{"formula": "InGa2As2Sb", "sg": "P3m1, trigonal", "xc": "PBEsol", "unit cell dimension a [angstrom]": 4.216, "c-axis length [angstrom]": 10.34}
{"formula": "NiAg", "sg": "R-3m, rhombohedral", "xc": "PBE", "unit cell dimension a [angstrom]": 2.741, "c-axis length [angstrom]": 13.20}
{"formula": "TiPdAlAs", "sg": "Pmn2_1, orthorhombic", "xc": "PBE", "unit cell dimension a [angstrom]": 3.588, "unit-cell parameter b [angstrom]": 5.824, "c-axis length [angstrom]": 6.543}
{"formula": "Ga3AsSb2", "sg": "Cmc2_1, orthorhombic", "case": "silicon at the gallium position (SiGa) (site 2 of 3), 4.17% Si doping", "xc": "PBEsol", "unit cell dimension a [angstrom]": 4.216, "unit-cell parameter b [angstrom]": 21.89, "c-axis length [angstrom]": 6.899, "mean dopant-site bond length (CN = 4) [angstrom]": 2.556, "relative change in volume per atom [%]": 0.289}
{"formula": "RuNi2AgAl4", "sg": "R-3m, rhombohedral", "case": "silicon at the aluminum position (SiAl) (next to 1 Ag, 6 Al, 4 Ni and 3 Ru), 6.25% Si doping", "xc": "PBE", "unit cell dimension a [angstrom]": 4.213, "c-axis length [angstrom]": 21.07, "mean dopant-site bond length (CN = 14) [angstrom]": 2.726, "relative change in volume per atom [%]": -0.382}
{"formula": "MnP-type NiGe", "xc": "PBE", "unit cell dimension a [angstrom]": 5.391, "unit-cell parameter b [angstrom]": 3.482, "c-axis length [angstrom]": 5.836, "density ρ [g/cm³]": 7.963, "mean NN distance [angstrom]": 2.352, "shortest interatomic distance d_min [angstrom]": 2.352, "experiment": "a = 5.4, b = 3.45, c = 5.85 Å (powder, X-ray diffraction, on the paper's own axes)"}
{"formula": "HfSSe", "sg": "Cm, monoclinic", "xc": "PBE+D3(BJ)", "unit cell dimension a [angstrom]": 18.98, "unit-cell parameter b [angstrom]": 3.658, "c-axis length [angstrom]": 5.962, "density ρ [g/cm³]": 6.968, "mean NN distance [angstrom]": 2.574, "β angle of the conventional unit cell [deg]": 90.18}
{"formula": "Ta3Ti2C5", "sg": "C2/m, monoclinic", "case": "niobium at the tantalum position (NbTa) (site 1 of 2), 11.1% Nb doping", "xc": "PBEsol", "unit cell dimension a [angstrom]": 10.29, "unit-cell parameter b [angstrom]": 3.107, "c-axis length [angstrom]": 7.601, "mean dopant-site bond length (CN = 6) [angstrom]": 2.211, "relative change in volume per atom [%]": -0.012}